Q: What does DFT-r2SCAN give for Ti$_{4}$H$_{5}$ (R-3m, No. 166)?
A: The cell volume per atom is 9.1 Å^3/atom.

Task: estimate the DFT-r2SCAN result for LuMg (Fd-3m, No. 227).
Answer: cell volume per atom 25.9 Å^3/atom
As measured, LuMg (Pm-3m) has a volume of 25.33 Å³/atom (diffraction).

Q: What does DFT-r2SCAN give for GdLuO$_{3}$ (Pnma, No. 62)?
A: The cell volume per atom is 13.7 Å^3/atom.

Task: estimate the r2SCAN+rVV10 result for AgInSi$_{2}$As$_{4}$ (I-4, No. 82).
Answer: cell volume per atom 23.3 Å^3/atom